Computed values

- MgCdSn2O6 in R3, +2% biaxial strain in the (0001) plane, other dimensions held: GGA-PBEsol calculated band gap Eg 1.4 eV
- thortveitite-type Cd2As2O7 in C2/m: PBE0 calculated band gap Eg 4.2 eV
- SnCN2 in Ima2: GGA-PBE calculated band gap Eg 0.0 eV
- CuAu-I ordered InGaAs2, +0.75% biaxial strain in the (001) plane: PBE+D3(BJ) calculated band gap Eg 0.0 eV; vs lab value: Ga0.5In0.5As (alloy, F-43m): band gap = 0.72 eV (polycrystal, 300 K, direct, n = 5e16 to 2.5e18 cm-3, photoconductivity)
- MoSeTe in Amm2: GW (G₀W₀@PBE) calculated band gap Eg 1.0 eV
- InAl2Sb3 in P3m1, +1% uniaxial strain along [0001], other dimensions held: GW (G₀W₀@PBE) (remark: doubtful: the step to a band edge, which was taken from another method's bands, may not hold here) calculated band gap Eg 1.1 eV
- defect stannite zinc indium selenide in I-42m: r²SCAN+D3(BJ) calculated band gap Eg 1.2 eV; vs lab value: ZnIn2Se4 (I-42m): band gap = 1.82 eV (film, 293 K, optical absorption)
- Ga2AlAs2P in I-4m2: HSE calculated band gap Eg 2.0 eV